Within DFT-PBEsol, Heusler LuPd$_{2}$Pb is found to have a bulk elastic modulus of 116 GPa.
HgAl2Te4 (I-4) was studied in PET-OMAD-S (machine-learned potential), where its bulk elastic modulus equals 29 GPa.
ordered Cs$_{0.75}$Rb$_{0.25}$Br (Pm$\bar{3}$m) was studied in DFT-PBEsol, where its bulk elastic modulus equals 13 GPa.
Within DFT-PBEsol, Ta$_{2}$VN$_{3}$ (P$\bar{6}$) is found to have a bulk elastic modulus of 306 GPa.
RbNa3Br4 (Pm-3m) was studied in DFT-PBEsol, where its bulk elastic modulus equals 19 GPa.
Within DFT-PBEsol, WV$_{2}$ (Fd$\bar{3}$m) is found to have a bulk elastic modulus of 252 GPa.
Sr2Bi (I4/mmm) was studied in PET-OMAD-S (machine-learned potential), where its bulk elastic modulus equals 26 GPa.
As measured, Ca (Fm-3m) has a bulk modulus of 16.8 GPa (compressibility). alpha-calcium was studied in DFT-PBEsol, where its bulk elastic modulus equals 18 GPa.
Within PET-OMAD-S (machine-learned potential), ordered Mg$_{3}$Sb$_{1.5}$As$_{0.5}$ (Cm) is found to have a bulk elastic modulus of 44 GPa.
As measured, ScN (Fm-3m) has a bulk modulus of 221 GPa (powder, synchrotron XRD in a diamond anvil cell to 53.9 GPa). Within PET-OMat-S (machine-learned potential), rock-salt ScN (Fm-3m) is found to have a bulk elastic modulus of 196 GPa.
When RbBr (Fm-3m) is measured, the bulk modulus is 13 GPa (NaCl structure, 298 K, adiabatic). Within DFT-PBE, rock-salt rubidium bromide (Fm$\bar{3}$m) is found to have a bulk elastic modulus of 12 GPa.
InAlSb2 (R3m) was studied in DFT-PBEsol, where its bulk elastic modulus equals 48 GPa.
Measurements on Rb (Im-3m) find a bulk modulus of 2.5 GPa (bcc). Within DFT-PBE, body-centered cubic rubidium is found to have a bulk elastic modulus of 3 GPa.
As measured, Sn (Fd-3m) has a bulk modulus of 42.6 GPa (α (diamond cubic)). α-tin was studied in DFT-PBEsol, where its bulk elastic modulus equals 42 GPa.
Within DFT-PBEsol, Ni$_{3}$Pd (P6$_{3}$/mmc) is found to have a bulk elastic modulus of 217 GPa.
Experiment gives unstrained ZnTe (zincblende, F-43m) a bulk modulus of 52.8 GPa (low-temperature limit). zinc telluride (+1% uniaxial strain along [111]) was studied in DFT-PBEsol, where its bulk elastic modulus equals 50 GPa.
Within PET-OMAD-S (machine-learned potential), NbO (Pm-3m) (at 1.5 GPa) is found to have a bulk elastic modulus of 243 GPa.
Within DFT (r2SCAN), Mo$_{3}$Ag (Pm$\bar{3}$m) is found to have a bulk elastic modulus of 236 GPa.
CuIr (P$\bar{6}$m2) was studied in PET-OMAD-S (machine-learned potential), where its bulk elastic modulus equals 250 GPa.
In3P2As (I-4m2) was studied in DFT-PBEsol, where its bulk elastic modulus equals 63 GPa.
Within PET-OMat-S (machine-learned potential), L12 zirconium trialuminide is found to have a bulk elastic modulus of 105 GPa.
Within PET-OMAD-S (machine-learned potential), IrCu2Al3 (P4/mmm) is found to have a bulk elastic modulus of 151 GPa.
As measured, GaSb (F-43m) has a bulk modulus of 57 GPa. gallium antimonide was studied in DFT-PBEsol, where its bulk elastic modulus equals 50 GPa.
HfZrNi$_{2}$Sn$_{2}$ (P$\bar{4}$m2) was studied in DFT-PBEsol, where its bulk elastic modulus equals 138 GPa.
Within DFT-PBEsol, hexagonal Li3Sb (P63/mmc) is found to have a bulk elastic modulus of 30 GPa.
Within DFT (LDA), ordered Cs$_{0.75}$Rb$_{0.25}$F (Pm$\bar{3}$m) is found to have a bulk elastic modulus of 35 GPa.
Within DFT-PBEsol, Heusler LuNi$_{2}$Sn is found to have a bulk elastic modulus of 134 GPa.
Measurements on unstrained ZnS (zincblende, F-43m) find a bulk modulus of 77 GPa. sphalerite (zinc(II) sulfide) (+6.75% shear strain between [001] and [110]) was studied in DFT-PBEsol, where its bulk elastic modulus equals 79 GPa.
ordered Ta$_{0.5}$Nb$_{0.5}$P (P4/mmm) was studied in PET-OMAD-S (machine-learned potential), where its bulk elastic modulus equals 189 GPa.
Heusler MgNi2In (Fm-3m) was studied in DFT-PBEsol, where its bulk elastic modulus equals 122 GPa.
Within DFT-PBEsol, Ba$_{2}$SO (P4/mmm) is found to have a bulk elastic modulus of 55 GPa.
Within DFT-PBEsol, Cd2BeSe3 (I-4m2) is found to have a bulk elastic modulus of 59 GPa.